Simulation summary

formula; space group; system; method; remark; result; expt.
c-BN; -; -1.6% biaxial strain in the (001) plane; MACE-MPA-0+D3(BJ) (machine-learned potential); -; "strain energy per atom 6.587 meV atom⁻¹; avg. in-plane stress (+ = tension) -11.26 GPa"; -
Ga3AlO6; R3; +1.5% biaxial strain in the (0001) plane; GGA-PBE; -; "lattice constant a 5.076 angstrom; c-axis length 13.38 angstrom; mass per unit volume 5.543 g/cm³; average nearest-neighbor distance ⟨dNN⟩ 1.944 angstrom; shortest bond length from O to its first coordination sphere 1.915 angstrom; longest O bond length in the first coordination shell 2.141 angstrom"; -
ZnSiO3; #44; -; HSE; -; calculated bandgap 4.5 eV; -
In2AsSb; #115; -; DFT-LDA; -; formation energy from the elements 0.0 eV/atom; -
Hf2SnSiO8; #119; -4.5% biaxial strain in the (110) plane; PET-OMAD-S (machine-learned potential); -; mean atomic volume 11 Å3/atom; -
HfO2; Pbca; -; revPBE; -; "frequency of the lowest Γ-point optical mode (negative values denote imaginary frequencies) 76.63 cm-1; average high-frequency dielectric constant 4.850; mean long-wavelength refractive index 2.202"; HfO2 (phase not stated): electronic permittivity = 4 (refractive index squared), refractive index = 1.95 (infrared)
MnFe2Pt4Ni5; #25; -1.5% uniaxial strain along [100]; GGA-PBEsol; -; "longest Ni bond length in the first coordination shell 2.721 angstrom; strain averaged over the two transverse directions 0.572 %"; -
WTiS2Te2; #187; -; DFT-LDA; -; mean atomic volume 20 Å3/atom; -
Pr2Ni8As; #38; -; GGA-PBE; -; mean atomic volume 15 Å3/atom; -
BaTiO2S; P4/mmm; at 5 GPa; GGA-PBEsol; -; mean atomic volume 15 Å3/atom; -
CoAg2Al2; #166; no spin; GGA-PBE; -; "lattice constant a 2.864 angstrom; c-axis length 32.16 angstrom; mass per unit volume 7.166 g/cm³; average nearest-neighbor distance ⟨dNN⟩ 2.603 angstrom"; -
LiBiSeTe; Pmn21; +1% uniaxial strain along [001]; GGA-PBEsol; -; "hole effective mass mh* harmonically averaged over directions 0.617 m₀; strain energy per atom 0.266 meV atom⁻¹; tension-positive uniaxial stress 0.373 GPa"; -
Fe3Si; Pm-3m; -; r²SCAN; -; mean atomic volume 12 Å3/atom; Fe3Si (Fm-3m): volume = 11.34 Å³/atom (diffraction)
V2WMoTe8; #25; +1.5% biaxial strain in the (010) plane; TPSS; doubtful; N(E) within ~0.4 eV of EF 0.526 states/eV per atom; -
LaCuNCl; #160; -; GGA-PBE; -; frequency of the lowest Γ-point optical mode (negative values denote imaginary frequencies) 90.74 cm-1; -
Cd2SeTe; #160; -1% biaxial strain in the (0001) plane; HSE06@PBE; -; calculated bandgap 0.8 eV; -
ThCr2Si2-type BaNi2As2; -; -; GGA-PBEsol; -; "lattice constant a 4.067 angstrom; c-axis length 11.67 angstrom; mass per unit volume 6.960 g/cm³; average nearest-neighbor distance ⟨dNN⟩ 2.542 angstrom; shortest bond length from Ni to its first coordination sphere 2.332 angstrom; longest Ni bond length in the first coordination shell 2.332 angstrom"; a = 4.141, c = 11.642 Å (single crystal, 295 K, single-crystal X-ray diffraction)
Si2GeSn; #115; -; MACE-MPA-0 (machine-learned potential); -; frequency of the lowest Γ-point optical mode (negative values denote imaginary frequencies) 89.38 cm-1; -
ZrRu3B2; #191; -; DFT-LDA; -; N(E) within ~0.2 eV of EF 0.822 states/eV per atom; -
ScInN2; #8; -3.6% uniaxial strain along [100]; GGA-PBEsol; doubtful; electron band mass 0.36 m₀; -
HfZrRuN3; #164; -; revPBE; -; N(E) within ~0.4 eV of EF 0.219 states/eV per atom; -
ZrCr2MoN4; P3m1; P3m1 order with 12% unlike pairs; GGA-PBEsol; "not the ground state; doubtful: the run may have ended in a false, metastable or unconverged electronic or spin state"; "lattice constant a 2.812 angstrom; c-axis length 10.91 angstrom; mass per unit volume 7.722 g/cm³; average nearest-neighbor distance ⟨dNN⟩ 2.079 angstrom"; -
RbCsGeF6; #156; -; GGA-PBE; -; mean atomic volume 19 Å3/atom; -
PbBiO2Cl; Cmcm; -1% biaxial strain in the (100) plane; GGA-PBEsol; -; calculated bandgap 1.9 eV; PbBiO2Cl (Cmcm): optical gap = 2.45 eV (at an unstated temperature, by diffuse reflectance, on a powder)